First-principles data

formula & space group & case & method & remark & result & measured \\
\hline
hexagonal NiMg$_{2}$ & - & biaxially strained by -1.2% in the (11$\bar{2}$0) plane & EAM (force field) & doubtful: it relaxed to a cell whose proportions differ from the given one's by over 8% & E$_{strain}$ 1.366 meV/atom; average in-plane normal stress (+ tensile, − compressive) -0.975 GPa & - \\
HfReS2Te2 & P3m1 & on the lattice of MoReS2Te2 & LDA & - & electronic density of states near the Fermi level (within about 0.2 eV) 0.767 states/eV per atom & - \\
B2 InY & Pm-3m & - & optB88-vdW & - & atomic volume 27 A^3/atom & volume = 27.65 Å³/atom (diffraction) \\
Si$_{4}$C$_{3}$Ge & No. 8 & -1.5% strain applied along the [100] axis & PBE & - & electronic density of states near the Fermi level (within about 0.2 eV) 0.132 states/eV per atom; E$_{strain}$ 2.592 meV/atom; stress along the uniaxial loading direction (positive for tension) -4.270 GPa & - \\
CoZrH3 & Cmcm & spins ferromagnetic & MS2 & doubtful: it includes the strain energy of another functional's geometry & enthalpy of formation -0.5 eV/atom & - \\
TiHfPb$_{2}$O$_{6}$ & No. 99 & biaxially strained by +3% in the (001) plane & LDA & - & strain component in the direction normal to (001) -2.463 % & - \\
Zn$_{5}$S$_{3}$Se$_{2}$ & No. 160 & +3% shear, axes [11$\bar{2}$0] and [1$\bar{1}$00] & LDA & - & conduction-band effective mass 0.14 m₀ & - \\
Ti$_{2}$SnPb$_{3}$O$_{9}$ & No. 8 & - & SevenNet-l3i5+D3(BJ) (machine-learned potential) & - & atomic volume 13 A^3/atom & - \\